According to GW (G0W0@r2SCAN), rock-salt CdS (space group Fm-3m) has a theoretical least direct gap of 2.80 eV, a quasiparticle weight at valence top of 0.77, a quasiparticle weight at conduction bottom of 0.81, a theoretical band gap with spin-orbit coupling of 1.36 eV and a theoretical least direct gap with spin-orbit coupling of 2.76 eV. Experiment gives CdS (wurtzite, P63mc) a band gap of 2.5 eV. Experiment gives CdS (wurtzite, zincblende) a band gap of 2.42 eV (300 K, direct).
According to r²SCAN, Li2Cd3(SeO3)4 (space group P-1) has a theoretical least direct gap of 4.26 eV. Experimentally, it has a band gap of 4.88 eV (powder, UV-vis diffuse reflectance).